TiSnS2Se2 [P3m1], neutral Se vacancy (next to 3 Ti), 24-atom cell by r2SCAN+D3(BJ) (remark: doubtful) => M_tot per cell 1.996 μB, largest local magnetic moment (spin contribution) 0.590 μB
PtPdSi (platinum palladium silicide) [Amm2, #38] by r2SCAN+rVV10 => electronic density of states near the Fermi level (within about 0.4 eV) 0.190 states/eV per atom
Re2SiGe [P21, #4] by SevenNet-0 (machine-learned potential) => ΔE_f -0.11 eV/atom
Si2GeSn [R3m], (11-20) surface, 8.3 Å film, hydrogen-capped by PBE+D3 => ionization potential (IP) 4.62 eV
TiVGe2Si2 [F222, #22] by r²SCAN => electronic density of states near the Fermi level (within about 0.2 eV) 0.338 states/eV per atom
MgO (magnesium oxide), (110) surface plane, 9.0 Å thin film by DFT-LDA (remark: doubtful: it includes the strain energy of another functional's geometry) => γ_surf 2.46 J/m^2 [experiment: MgO (Fm-3m): mean surface energy 1 J/m² (298 K, in vacuum)]
InAs (indium arsenide), neutral antisite As on the In sublattice (AsIn), 32-atom cell, In-rich growth conditions by GGA-PBEsol => formation energy E_f 2.08 eV
ThB6 (thorium boride) [Pm-3m, #221], (311) surface plane, 4.9 Å thin film by r2SCAN+D4 => γ_surf 2.49 J/m^2
ZrSnS4 (zirconium tin sulfide) [P2/m, #10] by PBE+D3(BJ) => electronic density of states near the Fermi level (within about 0.4 eV) 0.107 states/eV per atom
In6Te2Se3S [Cm] by r²SCAN (remark: doubtful: it includes the strain energy of another functional's geometry) => mixing energy relative to In6Se5S and In6Te5S in the Cm structure 8.775 meV/atom
layered hexagonal AlN [P63/mmc], (0001) surface, 6.3 Å film by DFT-LDA => electron affinity χ 2.52 eV [experiment: AlN (phase not stated): electron affinity 1.9 eV (clean surface, approximate)]
SnGeSb4Te8, sheet by HSE => computed E_g 0.77 eV
rhombohedral AlF3 by HSE06@PBE => computed maximum bandgap in the neighbourhood of the Fermi energy 9.923 eV, computed HOMO-LUMO energy gap ΔE_HL 9.923 eV [experiment: band gap 11.0 eV (approximate value)]
Si3Ge2Sn [P3m1], As substituting for Ge (site 4 of 4), 1 in 12 by GGA-PBEsol => substitution energy E_sub 0.52 eV
Bi2Sb2Se3Te3 [Cm, #8], two-dimensional (2D) nanosheet, 1-layer-thick film by PBE+D3(BJ) (remark: doubtful) => ionization potential (IP) 5.58 eV
Sr2HfZrO6 (strontium hafnium zirconium oxide) [I4/m, #87] by GGA-PBE => ΔE_f -3.29 eV/atom
γ-LiAlO2(001) slab, 9.4 Å thin film by revTPSS => ionization potential (IP) 6.32 eV
ZrO2 [P42/nmc] by rigid-ion Morse (force field) (remark: doubtful) => volume per atom 11.0 Å³ per atom [experiment: volume 11.16 Å³/atom (diffraction)]
GeSb2Se2Te2 [R3m, #160], Cd dopant on a Sb site (CdSb) (next to 6 Se), on 1 of 8 sublattice sites by rev-vdW-DF2 => cell length a 4.130 Å, avg. dopant–NN distance (6 neighbors) 2.874 Å, relative change in mean atomic volume -1.216 %
Au2CuSn3 intermetallic [P-3m1, #164] by GGA-PBEsol => softest optical mode frequency at q = 0 (negative if unstable) 33.63 1/cm
monoclinic GaAlO3 by vdW-DF => computed E_g 3.10 eV [experiment: GaAlO3 (alloy, R-3c): band gap 6.45 eV (film, XPS energy-loss onset)]
B3As2Sb(11-20) slab [P3m1, #156], 5.2 Å thin film by PW91 => WF 5.22 eV
B2 FeCo(110) slab [Pm-3m, #221], 5.9 Å thin film by GGA-PBEsol => magnetic moment per atom 2.23 μ_B/atom
MnSb2Se4 [P-1], neutral Sb interstitial, 28-atom cell by r2SCAN+rVV10 (remark: not the ground state; doubtful: the cell, or its vacuum, may be too small for this result) => electronic density of states near the Fermi level (within about 0.4 eV) 0.108 states/eV per atom, near-E_F spin polarization 80.56 %
WMoSi4 (tungsten molybdenum silicide) [C2/m, #12] by PET-MAD-S 1.6 (machine-learned potential) => modulus of rigidity (Hill average) 177.2 GPa, Young's modulus E in the Hill approximation 408.7 GPa
Ta5NbC3N3 [Imm2, #44], neutral antisite C on the N sublattice (CN) (next to 5 Ta), 36-atom supercell, elemental reference states by GGA-PBE (remark: doubtful: it includes the strain energy of another functional's geometry) => formation energy E_f 2.45 eV
Cs2PtF6 [Fm-3m], O substituting for F, 4.17% O by GGA-PBEsol => M_tot per cell 1.001 μB, largest local magnetic moment (spin contribution) 0.494 μB
Al6As2PSb3 [Pmm2, #25] by HSE (remark: doubtful: it includes the strain energy of another functional's geometry) => mixing energy relative to Al2AsSb and Al2PSb in the Pmm2 structure 0.479 meV/atom
TaNbWSe4S2 [Cm, #8] by optB88-vdW (remark: doubtful: the average over energy may be far from the value at the Fermi level itself, and can even change the other way) => electronic density of states near the Fermi level (within about 0.4 eV) 0.389 states/eV per atom
WGeSi [I4mm] by AM05 (remark: doubtful: the average over energy may be far from the value at the Fermi level itself, and can even change the other way) => electronic density of states near the Fermi level (within about 0.4 eV) 0.193 states/eV per atom
SiGe5C4 [Cm, #8] by PET-OMAD-S (machine-learned potential) => bulk modulus K 119 GPa
PdSeS [P213, #198] by SevenNet-0 (machine-learned potential) => Debye temperature derived from elastic moduli 134.6 K